Simulation summary

When NiPtSi [P42/mmc, no. 131] is calculated with DFT (r2SCAN), the wavenumber of the lowest-lying optical phonon at the Brillouin zone centre (negative if imaginary) is 110.0 cm^-1, the phonon-limited in-plane resistivity ρab at 300 K is 8.567 uOhm cm, the phonon resistivity ρph parallel to c at T = 300 K is 5.936 uOhm cm, the dimensionless electron–phonon coupling λel-ph is 0.282 and the electron mean free path at 300 K is 19.25 nm. Experiment gives NiPtSi (P-62m) a resistivity of 273 μΩ cm (polycrystal, 300 K, four-probe).
We ran hybrid DFT (HSE06) on Hg3Cu [I4/mmm] and found that its cell volume per atom is 20.2 Å³/atom.
When Ni6TiHf [P-6m2, no. 187] is calculated with DFT (PBEsol) (remark: without LO-TO splitting), the ω_max(Γ) is 279 cm^-1.
We ran GW (G0W0 from r2SCAN) on ZrHf2S6 [Cm, no. 8] and found that its calculated E_gap is 1.95 eV.
When NiCuGe3O8 [Cm, no. 8] (-0.75% biaxial strain in the (100) plane) is calculated with HISS, the cell volume per atom is 10.0 Å³/atom.
When Zn2STe [R3m] is calculated with AM05, the calculated E_gap is 0.34 eV. When ZnS0.5Te0.5 (alloy) is measured, the band gap is 2.36 eV.
We ran DFT (PBEsol) on Zr2HfY3P6 [C2/m, no. 12] and found that its bulk modulus K is 119 GPa.
When Ga2Al2BP5 [R3m] is calculated with hybrid DFT (HSE06), the calculated E_gap is 1.58 eV.
We ran DFT (r2SCAN) on Zn5MgO6 [P-3m1, no. 164] (+1% uniaxial strain along [0001]) and found that its cell volume per atom is 9.7 Å³/atom.
When CuZr2Mg [P4mm, no. 99] is calculated with PET-MAD-S 1.6 (machine-learned potential), the formation energy is -0.05 eV per atom.
When SnGeS4 [P-42c, no. 112] is calculated with DFT-LDA, the formation energy is -0.40 eV per atom.
We ran DFT (PBEsol) on Ru2CoNi2 [C2/m] and found that its a is 4.475 Å, its unit-cell edge length b is 2.586 Å, its c-axis length is 10.36 Å, its D_calc is 10.60 g/cc, its average nearest-neighbor distance is 2.504 Å and its average distance between Co and its 12 nearest neighbours is 2.518 Å.
We ran r2SCAN+SOC on Al4WTi3 [C2/m, no. 12] and found that its electronic density of states near the Fermi level (within about 0.2 eV) is 0.656 states/eV per atom.
When HfZrCS [P63mc] is calculated with DFT (r2SCAN), the formation energy is -1.57 eV per atom.
When SnMgAg2Cl6 [R3, no. 146] is calculated with DFT (PBEsol), the directional harmonic mean hole mass ⟨1/mh*⟩⁻¹ is 1.534 m_e, the GH is 8.45 GPa, the Young's modulus (Voigt–Reuss–Hill average) is 23.82 GPa, the stiffness matrix element C11 is 57.62 GPa and the stiffness matrix element C12 is 38.43 GPa.
When GaCaN [P42/mmc, no. 131] is calculated with DFT (r2SCAN), the D_calc is 4.085 g/cc, the average nearest-neighbor distance is 2.148 Å, the a is 3.884 Å, the c-axis length is 6.674 Å and the average Ga-site bond length (2 nearest neighbors) is 1.942 Å. When GaCaN (phase not stated) is measured, the density is 4.268 g/cm³ (tetragonal, X-ray density).
We ran DFT (r2SCAN) on Al3In2As2Sb3 [R3m, no. 160] (remark: doubtful: two programs disagree under PBEsol) and found that its c-axis length is 53.31 Å.
We ran Tersoff (force field) on Si7C [Pmm2, no. 25] (+2.4% uniaxial strain along [010]) and found that its cell volume per atom is 17.2 Å³/atom.
When Mg4SSe3 [Pm-3m] (-1.5% uniaxial strain along [001], other dimensions held) is calculated with DFT (PBEsol), the static k value is 18.5.
When Pt2VSe4Te2 [C2/m, no. 12] is calculated with hybrid DFT (HSE06), the calculated E_gap is 0.00 eV.
We ran N12 on W2NbCN2 [Imm2] and found that its electronic density of states near the Fermi level (within about 0.4 eV) is 0.361 states/eV per atom.
We ran r2SCAN-L on Ta3Te [Pm-3n, no. 223] and found that its electronic density of states near the Fermi level (within about 0.2 eV) is 0.527 states/eV per atom.
When AlZnNi3Ca [P2/m, no. 10] (-1.5% uniaxial strain along [100], other dimensions held) is calculated with PET-OMat-S (machine-learned potential) (remark: without LO-TO splitting), the ω_max(Γ) is 375 cm^-1.
When Ru3MoSi4 [R3, no. 146] is calculated with DFT (r2SCAN), the wavenumber of the lowest-lying optical phonon at the Brillouin zone centre (negative if imaginary) is 155.9 cm^-1.
When HfZr3C2N2 [Pmmm] is calculated with PET-MAD-S 1.6 (machine-learned potential), the GH is 160.5 GPa, the Young's modulus (Voigt–Reuss–Hill average) is 383.4 GPa, the Poisson's ratio (Voigt–Reuss–Hill average) is 0.194, the vL (polycrystal) is 7.096 km s⁻¹, the shear sound speed (polycrystalline) is 4.370 km s⁻¹ and the elastic Debye temperature θD is 619.4 K.
We ran LDA (VWN) on BiSnO2Cl [I4mm, no. 107] (remark: doubtful) and found that its directional harmonic mean hole mass ⟨1/mh*⟩⁻¹ is 2.694 m_e.
We ran DFT (r2SCAN) on Al2CaSb2 [R-3m, no. 166] and found that its formation energy is -0.53 eV per atom.
We ran DFT (r2SCAN) on AlMn3Cr2 [P4/mmm, no. 123] and found that its electronic density of states near the Fermi level (within about 0.2 eV) is 0.493 states/eV per atom.
We ran RPA@PBEsol on CuV [Pm-3m, no. 221] (remark: doubtful: it includes the strain energy of another functional's geometry) and found that its formation energy is 0.23 eV per atom.
When Al6GaN3P4 [R3m, no. 160] is calculated with PET-MAD-S 1.6 (machine-learned potential) (remark: without LO-TO splitting), the ω_max(Γ) is 727 cm^-1.
We ran PBEsol+DMFT on Ti3SO5 [P31m, no. 157] and found that its calculated E_gap is 2.74 eV.
We ran HSEsol on Cu8NiCo3 [P-3m1, no. 164] and found that its cell volume per atom is 11.5 Å³/atom.